{"compound": "infinite-layer SrCuO2", "space_group": "P4/mmm", "system": "+2.4% uniaxial strain along [110]", "method": "PBEsol", "volume [Å³/atom]": 13.1}
{"compound": "Sn2Pb2S2TeSe", "space_group": "Pm", "system": "+2.4% uniaxial strain along [100]", "method": "GW (G0W0@PBEsol)", "theoretical band gap [eV]": 0.90}
{"compound": "GeK₂MgS₄", "space_group": "I4̄2m", "method": "PBEsol", "volume [Å³/atom]": 23.2}
{"compound": "wurtzite boron monoarsenide", "system": "under an applied pressure of 8 GPa", "method": "r²SCAN", "remark": "without LO-TO splitting", "top optical phonon [cm-1]": 754, "measured": "BAs (zinc blende, F-43m) at ambient pressure: highest zone-centre phonon = 698 cm⁻¹ (single crystal, 294 K, Raman spectroscopy)"}
{"compound": "HgMgSe₂", "space_group": "P3m1", "method": "r²SCAN", "energy of formation [eV/atom]": -0.85}
{"compound": "CdF₆InMo", "space_group": "P312", "method": "HISS", "volume [Å³/atom]": 18.9}
{"compound": "CaGeIn", "space_group": "P3m1", "method": "revTPSS", "remark": "doubtful: it includes the strain energy of another functional's geometry", "energy of formation [eV/atom]": -0.41}
{"compound": "scandium orthovanadate (ScVO₄)", "space_group": "P2/c", "system": "under an applied pressure of 12 GPa", "method": "r²SCAN", "lattice constant a [Å]": 4.692, "lattice constant b [Å]": 5.051, "lattice constant c [Å]": 4.894, "density [g/cm³]": 4.621, "mean distance to the nearest neighbour [Å]": 1.813, "shortest distance from O to its first shell of neighbours [Å]": 1.697, "measured": "ScVO4 (I41/amd) at ambient pressure: density = 3600 kg/m³"}
{"compound": "Cu₈NbTaTi₂", "space_group": "C2/m", "method": "LDA", "theoretical band gap [eV]": 0.00}
{"compound": "BaB2SiS6", "space_group": "P1", "method": "r²SCAN", "mean electron mass [m_e]": 0.53}
{"compound": "LaSc₃", "space_group": "P6̄m2", "method": "SevenNet-l3i5 (machine-learned potential)", "energy of formation [eV/atom]": 0.07}
{"compound": "Cu₁₀GeSn", "space_group": "C2/m", "system": "under an applied pressure of 3 GPa", "method": "r²SCAN", "remark": "without LO-TO splitting", "top optical phonon [cm-1]": 251}
{"compound": "InPd₂Pt", "space_group": "P4/mmm", "method": "HSE03", "density of states within about 0.2 eV of the Fermi level [states/eV per atom]": 0.565, "mean Fermi velocity [10⁵ m/s]": 4.668}
{"compound": "hexagonal tungsten silicide", "space_group": "P6₂22", "system": "+0.8% [112̄0] uniaxial strain", "method": "r²SCAN", "remark": "doubtful: the gap is so narrow that the bands may be crossed or inverted", "theoretical smallest direct gap [eV]": 0.783}
{"compound": "CuGaSe₄Si", "space_group": "I4̄", "method": "PBEsol", "remark": "without LO-TO splitting", "top optical phonon [cm-1]": 407}
{"compound": "C₅GeSi₆", "space_group": "P31m", "system": "[11̄00], [0001] shear strain component = +3%", "method": "MACE-MPA-0 (machine-learned potential)", "remark": "without LO-TO splitting", "top optical phonon [cm-1]": 705}